Ag2CaPbSSe3 (space group P1), at a pressure of 2 GPa
functional: PBEsol
a: 5.820 Å
b-axis length: 6.134 Å
unit-cell parameter c: 6.137 Å
crystallographic density Dx: 6.542 g/cc
average distance from each atom to its closest neighbor: 2.567 Å
minimum first-shell coordination distance d_min of Se: 2.528 Å

CeIn2 (space group Cmmm)
functional: PBEsol
a: 4.973 Å
b-axis length: 8.622 Å
unit-cell parameter c: 3.551 Å
crystallographic density Dx: 8.065 g/cc
average distance from each atom to its closest neighbor: 3.040 Å

AlCu4Sc5 (space group P4/mmm)
functional: r2SCAN
a: 3.241 Å
unit-cell parameter c: 16.62 Å
crystallographic density Dx: 4.812 g/cc
average distance from each atom to its closest neighbor: 2.807 Å
minimum first-shell coordination distance d_min of Cu: 2.777 Å
longest Cu–neighbour distance in the first coordination sphere: 2.828 Å

Ta2W3C2N3 (space group Amm2)
functional: r2SCAN
a: 2.853 Å
b-axis length: 2.926 Å
unit-cell parameter c: 25.34 Å
crystallographic density Dx: 15.38 g/cc
average distance from each atom to its closest neighbor: 2.199 Å
minimum first-shell coordination distance d_min of N: 2.187 Å

AsCMo3 (space group Cmcm), (001) biaxial strain, ε = +1%
functional: r2SCAN
a: 3.163 Å
b-axis length: 11.05 Å
unit-cell parameter c: 7.900 Å
crystallographic density Dx: 9.016 g/cc
average distance from each atom to its closest neighbor: 2.195 Å
minimum first-shell coordination distance d_min of Mo: 2.046 Å

CH7N7O4 (space group Pc), at a pressure of 3 GPa
functional: HSE06+D3
a: 3.270 Å
b-axis length: 7.025 Å
unit-cell parameter c: 13.51 Å
crystallographic density Dx: 1.953 g/cc
average distance from each atom to its closest neighbor: 1.112 Å
minimum first-shell coordination distance d_min of N: 1.005 Å
measured: CH7N7O4 (Pc): a = 3.599 Å (single crystal, 293 K, single-crystal X-ray diffraction, on the paper's own axes)

FeMnNbSc (space group P42/mmc)
functional: PBEsol
a: 4.313 Å
unit-cell parameter c: 6.067 Å
crystallographic density Dx: 7.317 g/cc
average distance from each atom to its closest neighbor: 2.636 Å
minimum first-shell coordination distance d_min of Mn: 2.636 Å
longest Mn–neighbour distance in the first coordination sphere: 2.636 Å

C10H18Br2N4S2Sn (space group P-1), at 1.5 GPa
functional: r²SCAN+D3(BJ)
a: 6.676 Å
b-axis length: 7.051 Å
unit-cell parameter c: 8.426 Å
crystallographic density Dx: 2.372 g/cc
average distance from each atom to its closest neighbor: 1.212 Å
minimum first-shell coordination distance d_min of C: 1.072 Å
measured: C10H18Br2N4S2Sn (P-1): a = 8.641, b = 7.236, c = 7.337 Å (293 K, X-ray diffraction, on the paper's own axes)

L10 FePt (space group P4/mmm)
functional: PBEsol
a: 2.686 Å
unit-cell parameter c: 3.717 Å
crystallographic density Dx: 15.54 g/cc
average distance from each atom to its closest neighbor: 2.657 Å
measured: a = 2.72, c = 3.72 Å (tetragonal, primitive tetragonal cell, X-ray powder diffraction); FePt (tetraferroplatinum, P4/mmm): density 15.07 g/cm³

N2WZr (space group P-6), (0001) biaxial strain, ε = -2%
functional: r2SCAN
a: 5.168 Å
unit-cell parameter c: 5.930 Å
crystallographic density Dx: 11.01 g/cc
average distance from each atom to its closest neighbor: 2.082 Å
minimum first-shell coordination distance d_min of W: 1.984 Å
longest W–neighbour distance in the first coordination sphere: 2.142 Å

C12H7NO3 (space group P-1), at 1 GPa
functional: HSE06+D3
a: 6.701 Å
b-axis length: 6.839 Å
unit-cell parameter c: 10.32 Å
crystallographic density Dx: 1.649 g/cc
average distance from each atom to its closest neighbor: 1.177 Å
minimum first-shell coordination distance d_min of C: 1.078 Å

scandium oxyiodide (space group C2/m)
functional: HSE06+D3
a: 19.71 Å
b-axis length: 3.852 Å
unit-cell parameter c: 7.196 Å
crystallographic density Dx: 4.576 g/cc
average distance from each atom to its closest neighbor: 2.406 Å
conventional unit cell angle β: 93.46 deg
measured: a = 19.333, b = 3.861, c = 7.224 Å (on the paper's own axes)

Cu3FeHf4 (space group Pmmm), (001) biaxial strain, ε = +1.6%
functional: PBEsol
a: 3.164 Å
b-axis length: 4.604 Å
unit-cell parameter c: 8.884 Å
crystallographic density Dx: 12.33 g/cc
average distance from each atom to its closest neighbor: 2.697 Å
minimum first-shell coordination distance d_min of Cu: 2.705 Å

HfSe8V2Zr (space group P2/m), at a pressure of 2 GPa
functional: rev-vdW-DF2
a: 6.144 Å
b-axis length: 3.553 Å
unit-cell parameter c: 11.69 Å
crystallographic density Dx: 6.527 g/cc
average distance from each atom to its closest neighbor: 2.579 Å
minimum first-shell coordination distance d_min of Hf: 2.636 Å

GaInN4Sc2 (space group Ima2)
functional: HSE06
a: 6.767 Å
b-axis length: 6.788 Å
unit-cell parameter c: 9.690 Å
crystallographic density Dx: 4.932 g/cc
average distance from each atom to its closest neighbor: 2.034 Å
minimum first-shell coordination distance d_min of Ga: 1.980 Å

α-selenium(IV) oxide
functional: r²SCAN+D3(BJ)
a: 8.289 Å
unit-cell parameter c: 5.069 Å
crystallographic density Dx: 4.232 g/cc
average distance from each atom to its closest neighbor: 1.695 Å
minimum first-shell coordination distance d_min of Se: 1.639 Å
longest Se–neighbour distance in the first coordination sphere: 1.807 Å
measured: a = 8.335, c = 5.06 Å (173 K, diffraction), density 4.161 g/cm³ (downeyite, X-ray)